Simulation summary

- triclinic CuAg3Zn2Sn2S8 [P1]: PBEsol+D3 (remark: doubtful: it includes the strain energy of another functional's geometry) formation energy -0.40 eV per atom
- tetragonal LaPdAuSn2 [P4/nmm]: HSE06 (remark: doubtful: it includes the strain energy of another functional's geometry) formation energy -0.87 eV per atom
- tetragonal AuGaSe2 [I-42m]: PBEsol formation energy -0.31 eV per atom
- NaAlP2Se6 [C2]: LDA (remark: doubtful: it includes the strain energy of another functional's geometry) formation energy -0.48 eV per atom
- orthorhombic FeGeOSe [Pca21]: HSE06 (remark: not the ground state; doubtful: it includes the strain energy of another functional's geometry) formation energy -0.80 eV per atom
- HgGa4Sb4Te [R3m]: HSE06 formation energy -0.25 eV per atom
- MgSc3Pd2 [P4/mmm]: r2SCAN+D3(BJ)-ATM formation energy -0.63 eV per atom
- Hf2Au2In [P42/mnm]: HSE06 (remark: doubtful: it includes the strain energy of another functional's geometry) formation energy -0.50 eV per atom
- orthorhombic SmRhO3 [Pnma]: MACE-MPA-0 (machine-learned potential) formation energy -2.27 eV per atom
- Pt2Ni12Si7 [P-6]: SevenNet-l3i5 (machine-learned potential) formation energy -0.56 eV per atom
- Zr6ZnSb2 [P-62m]: r2SCAN formation energy -0.63 eV per atom
- orthorhombic Mg3Ga [Cmcm]: HSE06 (remark: doubtful: it includes the strain energy of another functional's geometry) formation energy -0.11 eV per atom
- monoclinic ordered W0.2Mo0.8S2 [Cm]: optB88-vdW (remark: doubtful: it includes the strain energy of another functional's geometry) formation energy -1.11 eV per atom
- Ni3Sn [P63/mmc]: WC (remark: doubtful: it includes the strain energy of another functional's geometry) formation energy -0.15 eV per atom [expt.: formation enthalpy = -93.8 kJ/mol]
- WNbVCrC3 [Pm]: r2SCAN formation energy -0.25 eV per atom
- monoclinic SbS2 [C2/m], two-dimensional structure, 1L nanosheet: rVV10 formation energy -0.16 eV per atom